{"compound": "WTiCGe", "space_group": "R3m", "system": "fixed WTiCSi cell", "method": "PBE+rVV10L", "mean density of states in a window of roughly ±0.2 eV centred on EF [states/eV per atom]": 0.633, "⟨vF⟩ [10⁵ m/s]": 4.399}
{"compound": "BaSrTi2O6", "space_group": "Pm", "system": "-0.8% biaxial strain in the (100) plane", "method": "PET-OMAD-S (machine-learned potential)", "volume per atom [Å³/atom]": 12}
{"compound": "GeAsSe", "system": "2D sheet, uniaxial strain of +2% in the sheet plane, transverse to the shortest primitive vector, no Poisson relaxation", "method": "PBEsol", "electron affinity (EA) [eV]": 4.1}
{"compound": "Bi5Sb3", "space_group": "R3m", "method": "PET-OMAD-S (machine-learned potential)", "lowest optical phonon frequency at Γ (imaginary shown as negative) [1/cm]": 30.20}
{"compound": "Mg3ZnS4", "space_group": "C2/m", "method": "PBEsol", "theoretical density [g/cm³]": 3.256, "mean distance to the closest neighbouring atom [Å]": 2.552, "unit-cell parameter a [Å]": 12.05, "lattice constant b [Å]": 3.636, "c [Å]": 6.300, "interaxial angle β in the conventional cell [°]": 99.92}
{"compound": "Pt2CuAl", "space_group": "P4/mmm", "system": "uniaxial strain ε = +1.5% along [110]", "method": "PET-OMAD-S (machine-learned potential)", "volume per atom [Å³/atom]": 14}
{"compound": "Ag3As", "space_group": "Pm-3m", "method": "PBEsol", "theoretical density [g/cm³]": 9.723, "mean distance to the closest neighbouring atom [Å]": 2.887, "unit-cell parameter a [Å]": 4.083, "mean bond length between the Ag site and its 12 nearest neighbours [Å]": 2.887}
{"compound": "Pb3GeSn2", "space_group": "Imm2", "system": "under biaxial strain of +3% in the (010) plane", "method": "PBEsol", "computed energy gap [eV]": 0.0}
{"compound": "κ-Fe3AlC", "method": "PET-OMat-S (machine-learned potential)", "longitudinal sound velocity vl (polycrystalline) [km s⁻¹]": 7.707, "polycrystalline transverse sound velocity [km s⁻¹]": 4.458, "ΘD (elastic) [K]": 674.6}
{"compound": "WGeSi", "space_group": "I4mm", "system": "under biaxial strain of +1.5% in the (001) plane", "method": "PBE", "unit-cell parameter a [Å]": 3.335, "c [Å]": 8.034, "theoretical density [g/cm³]": 10.58, "mean distance to the closest neighbouring atom [Å]": 2.639, "minimum first-shell coordination distance d_min of W [Å]": 2.665, "maximum first-shell W–neighbour separation r_max [Å]": 2.742}
{"compound": "Ti2ZrO6", "space_group": "Immm", "system": "fixed Hf2ZrO6 cell", "method": "HSE06", "computed energy gap [eV]": 2.7}
{"compound": "ZnPbPAs", "space_group": "I212121", "method": "LDA", "E_form [eV/atom]": 0.1}
{"compound": "Fe3Ni2", "space_group": "C2/m", "system": "uniaxial strain ε = -0.75% along [001]", "method": "PBEsol", "unit-cell parameter a [Å]": 11.52, "lattice constant b [Å]": 3.967, "c [Å]": 2.403, "theoretical density [g/cm³]": 8.720, "mean distance to the closest neighbouring atom [Å]": 2.399, "minimum first-shell coordination distance d_min of Ni [Å]": 2.397}
{"compound": "ReFe3N", "space_group": "Pm-3m", "method": "PBEsol", "mean density of states in a window of roughly ±0.2 eV centred on EF [states/eV per atom]": 1.430, "electron spin polarization in an energy window around EF [%]": 47.78, "highest spin magnetic moment among all atomic sites [μB]": 1.363}
{"compound": "Tm2Ni12P7", "space_group": "P-6", "method": "PBE", "volume per atom [Å³/atom]": 12}
{"compound": "CoAgBi4", "space_group": "P21/c", "method": "SCAN", "mean density of states in a window of roughly ±0.4 eV centred on EF [states/eV per atom]": 0.603}
{"compound": "Nb6BiSb", "space_group": "Pm-3", "system": "+1.5% shear strain between [001] and [110]", "method": "PBEsol", "mean density of states in a window of roughly ±0.2 eV centred on EF [states/eV per atom]": 0.510, "total energy per atom referenced to zero strain [meV per atom]": 0.951, "τ [GPa]": 1.073}
{"compound": "NiO", "space_group": "R-3m", "method": "optB88-vdW+U", "magnetic moment [μB/atom]": 0.0}
{"compound": "TiPdAgSi", "space_group": "F-43m", "method": "PBE", "volume per atom [Å³/atom]": 16}
{"compound": "SrO", "space_group": "Fm-3m", "system": "fixed BaO cell", "method": "HSE06", "computed energy gap [eV]": 3.9, "lab value": "unstrained SrO (NaCl type, Fm-3m): band gap = 6.0 eV (approximate)"}
{"compound": "TaNbRu2Co2", "space_group": "Imm2", "method": "WC", "mean density of states in a window of roughly ±0.2 eV centred on EF [states/eV per atom]": 1.335}
{"compound": "Tl3ClBr2", "space_group": "P-6m2", "method": "PBE", "ΘD (elastic) [K]": 95.31}
{"compound": "Ba2LaSbO6", "space_group": "R-3", "system": "+1% biaxial strain in the (0001) plane", "method": "r2SCAN", "volume per atom [Å³/atom]": 16}
{"compound": "rutile VO2", "space_group": "P42/mnm", "method": "PBEsol", "volume per atom [Å³/atom]": 10, "lab value": "volume = 9.77 Å³/atom (diffraction)"}
{"compound": "In4P2AsSb", "space_group": "P-42m", "method": "PBE+D3(BJ)", "E_form [eV/atom]": -0.1}
{"compound": "RuRhCo2", "space_group": "P3m1", "method": "PBEsol", "remark": "doubtful", "magnetic moment [μB/atom]": 0.7}
{"compound": "FePt2Ni", "space_group": "P4/mmm", "system": "+2% strain along [001], no Poisson relaxation", "method": "PBEsol", "mean distance to the closest neighbouring atom [Å]": 2.656, "minimum first-shell coordination distance d_min of Ni [Å]": 2.656, "maximum first-shell Ni–neighbour separation r_max [Å]": 2.694}
{"compound": "MoCoSi", "space_group": "F-43m", "method": "PBEsol", "computed energy gap [eV]": 0.0}
{"compound": "TiO2(B)", "system": "uniaxial strain ε = +3.6% along [001]", "method": "GFN1-xTB (tight binding)", "remark": "doubtful", "electron band mass [mₑ]": 2.41, "lab value": "unstrained TiO2 (anatase, I41/amd): electron mass = 1 m_e (smallest effective mass, slightly oxygen-deficient)"}
{"compound": "Ag2Se", "space_group": "Pn-3m", "method": "LDA", "volume per atom [Å³/atom]": 28, "lab value": "Ag2Se (P212121): volume = 19.80 Å³/atom (diffraction)"}
{"compound": "CuBiSeCl2", "space_group": "Cmcm", "system": "under biaxial strain of +1.6% in the (001) plane", "method": "r2SCAN+D3(BJ)", "unit-cell parameter a [Å]": 4.166, "lattice constant b [Å]": 12.91, "c [Å]": 8.597, "theoretical density [g/cm³]": 6.067, "mean distance to the closest neighbouring atom [Å]": 2.599, "minimum first-shell coordination distance d_min of Cl [Å]": 2.786}
{"compound": "CsCl-type AgZn", "system": "uniaxial strain ε = +0.5% along [111]", "method": "PBE", "volume per atom [Å³/atom]": 16, "lab value": "unstrained AgZn (Pm-3m): volume = 15.72 Å³/atom (diffraction)"}